DFT results

[Stillinger-Weber (force field)] Zn2Hg2SSe2Te [Amm2]: shear modulus (Hill average) = 25.08 GPa, Young's modulus (Hill average) = 66.63 GPa, Poisson's ratio (Hill average) = 0.328, longitudinal speed of sound in a polycrystal = 3.799 km/s, transverse speed of sound in a polycrystal = 1.921 km/s, elastic Debye temperature = 216.6 K
[PET-OMat-S (machine-learned potential)] AlCo3Ta2 [#123]: shear modulus (Hill average) = 65.24 GPa, Young's modulus (Hill average) = 176.1 GPa, elastic constant C11 = 258.3 GPa, elastic constant C12 = 145.1 GPa, elastic constant C13 = 170.6 GPa, elastic constant C33 = 275.3 GPa
[r²SCAN] GaInAl2N4 [C2/m]: shear modulus (Hill average) = 154.3 GPa, Young's modulus (Hill average) = 380.3 GPa, Poisson's ratio (Hill average) = 0.232, longitudinal speed of sound in a polycrystal = 8.369 km/s, transverse speed of sound in a polycrystal = 4.941 km/s
[SevenNet-0 (machine-learned potential)] AgCu5Se [#123]: shear modulus (Hill average) = 25.84 GPa, Young's modulus (Hill average) = 71.19 GPa, elastic constant C11 = 120.4 GPa, elastic constant C12 = 93.20 GPa, elastic constant C13 = 80.78 GPa, elastic constant C33 = 122.3 GPa
[r²SCAN] Cu2Ga2S3Te [C2]: shear modulus (Hill average) = 35.42 GPa, Young's modulus (Hill average) = 91.74 GPa, Poisson's ratio (Hill average) = 0.295, longitudinal speed of sound in a polycrystal = 4.963 km/s, transverse speed of sound in a polycrystal = 2.676 km/s
[PET-MAD-S 1.6 (machine-learned potential)] Al2In4P3As3 [#156]: shear modulus (Hill average) = 32.02 GPa, Young's modulus (Hill average) = 82.49 GPa, elastic constant C11 = 109.7 GPa, elastic constant C12 = 48.78 GPa, elastic constant C13 = 32.96 GPa, elastic constant C33 = 135.8 GPa
[GFN1-xTB (tight binding)] fcc Sn: shear modulus (Hill average) = 78.57 GPa, Young's modulus (Hill average) = 206.4 GPa, energy relative to the I4/mmm structure = -89.79 meV/atom, Poisson's ratio (Hill average) = 0.314, longitudinal speed of sound in a polycrystal = 5.438 km/s, transverse speed of sound in a polycrystal = 2.834 km/s [experiment: Sn (I41/amd): Young's modulus = 49.9 GPa (cast), Poisson's ratio = 0.36, longitudinal speed of sound = 3.32 km/s (293 K, isotropic solid), transverse speed of sound = 1670 m/s (298 K, rolled); Sn (tetragonal, I41/amd): shear modulus = 18.4 GPa]
[SevenNet-l3i5 (machine-learned potential)] LiMn3C [Pm-3m]: shear modulus (Hill average) = 60.28 GPa, Young's modulus (Hill average) = 163.0 GPa, elastic constant C11 = 283.6 GPa, elastic constant C12 = 133.1 GPa, elastic constant C44 = 51.95 GPa, Poisson's ratio (Hill average) = 0.352
[SevenNet-0 (machine-learned potential)] In3AgZr4 [#123]: shear modulus (Hill average) = 23.10 GPa, Young's modulus (Hill average) = 64.46 GPa, elastic constant C11 = 121.1 GPa, elastic constant C12 = 82.52 GPa, elastic constant C13 = 98.79 GPa, elastic constant C33 = 133.2 GPa
[MACE-MPA-0 (machine-learned potential)] Pt3CoSc4 [#25] (remark: doubtful: it relaxed to a cell whose proportions differ from the given one's by over 8%): shear modulus (Hill average) = 24.13 GPa, Young's modulus (Hill average) = 66.80 GPa, Poisson's ratio (Hill average) = 0.385, longitudinal speed of sound in a polycrystal = 3.728 km/s, transverse speed of sound in a polycrystal = 1.615 km/s, elastic Debye temperature = 205.4 K
[Stillinger-Weber (force field)] ZnHg2Te3 [Cmc21]: shear modulus (Hill average) = 16.01 GPa, Young's modulus (Hill average) = 42.97 GPa, Poisson's ratio (Hill average) = 0.342, longitudinal speed of sound in a polycrystal = 3.005 km/s, transverse speed of sound in a polycrystal = 1.472 km/s, elastic Debye temperature = 155.3 K
[MACE-MPA-0 (machine-learned potential)] Ir8Ru [#139]: shear modulus (Hill average) = 235.6 GPa, Young's modulus (Hill average) = 598.5 GPa, elastic constant C11 = 765.6 GPa, elastic constant C12 = 233.6 GPa, elastic constant C13 = 304.2 GPa, elastic constant C33 = 695.2 GPa
[PET-OMat-S (machine-learned potential)] Ag2Au [#71]: shear modulus (Hill average) = 22.90 GPa, Young's modulus (Hill average) = 63.90 GPa, Poisson's ratio (Hill average) = 0.395, longitudinal speed of sound in a polycrystal = 3.212 km/s, transverse speed of sound in a polycrystal = 1.337 km/s, elastic Debye temperature = 172.3 K
[PET-OMat-S (machine-learned potential)] Nb4Ru2CoCu [Amm2]: shear modulus (Hill average) = 44.05 GPa, Young's modulus (Hill average) = 122.9 GPa, Poisson's ratio (Hill average) = 0.396, longitudinal speed of sound in a polycrystal = 5.229 km/s, transverse speed of sound in a polycrystal = 2.173 km/s, elastic Debye temperature = 293.6 K
[SevenNet-l3i5 (machine-learned potential)] CuCoNiIr [#156]: shear modulus (Hill average) = 59.12 GPa, Young's modulus (Hill average) = 161.5 GPa, elastic constant C11 = 331.4 GPa, elastic constant C12 = 192.0 GPa, elastic constant C13 = 136.5 GPa, elastic constant C33 = 248.8 GPa
[PET-OMAD-S (machine-learned potential)] Zn6SSe2Te3 [Pmm2]: shear modulus (Hill average) = 25.69 GPa, Young's modulus (Hill average) = 66.89 GPa, Poisson's ratio (Hill average) = 0.302, longitudinal speed of sound in a polycrystal = 4.079 km/s, transverse speed of sound in a polycrystal = 2.172 km/s, elastic Debye temperature = 248.7 K